Simulation summary

| Formula | Space group | observed | Theory | Bulk elastic modulus [GPa] |
|---|---|---|---|---|
| pyrochlore Hg₂Ni₂OF₆ | - | - | r²SCAN+rVV10 | 125 |
| Ti₂PbC MAX phase | - | - | r2SCAN | 129 |
| Tl₂Sn₂S₃ | C2/c, #15 | - | r²SCAN+rVV10 | 24 |
| SmZrPt₆ | P4/mmm, #123 | - | r2SCAN | 204 |
| BaMg(SeO₃)₂ | P2₁/c, #14 | - | r²SCAN+rVV10 | 36 |
| ordered MoSe₀.₅S₁.₅ | P6₃/mmc, #194 | - | r²SCAN+rVV10 | 55 |
| RhCd₈Sn₇Sb₈As₈ | P1, #1 | - | r²SCAN+rVV10 | 51 |
| ThCoSi₂ | Cmcm, #63 | - | r2SCAN | 148 |
| TaW4 | R-3m | - | r2SCAN | 298 |
| iron monoaluminide (FeAl) | P4/mmm, #123 | FeAl (B2, Pm-3m): bulk modulus 150 GPa | r2SCAN | 110 |
| Mg₂CdZnSe₄ | I-42m, #121 | - | r²SCAN+rVV10 | 55 |
| LiMgPd₂Al₂ | P-3m1, #164 | - | r2SCAN | 108 |
| Cu₆Ge | R-3, #148 | - | r2SCAN | 154 |
| Sr₂Bi₂O₅ | Pnma, #62 | - | r2SCAN | 50 |
| Fe₁₅CoP₆₄ | C2, #5 | - | r2SCAN | 144 |
| MgScAlO₄ | P2/m, #10 | MgScAlO4 (rhombohedral YbFe2O4-type layered, R-3m): bulk modulus 143 GPa (300 K, high-pressure synchrotron powder XRD) | r²SCAN+rVV10 | 182 |
| RhIn₃ | P4₂/mnm, #136 | - | r²SCAN+rVV10 | 93 |
| Al₂SnTe | I-42d, #122 | - | r²SCAN+rVV10 | 48 |
| InMo₇(P₂O₇)₈ | P-1, #2 | - | r²SCAN+U | 58 |
| La₂Zn₅Sn | Amm2, #38 | - | r²SCAN+rVV10 | 70 |
| DyAgSb₂ | P4/nmm, #129 | - | r²SCAN+rVV10 | 75 |
| wolframite-type manganese(II) molybdate | - | - | r²SCAN+U | 129 |
| Bi2MoO4(TeO3)2 | C2/c | - | r²SCAN+rVV10 | 58 |
| Hf₂Zr₂C₃ | C2/m, #12 | - | r2SCAN | 185 |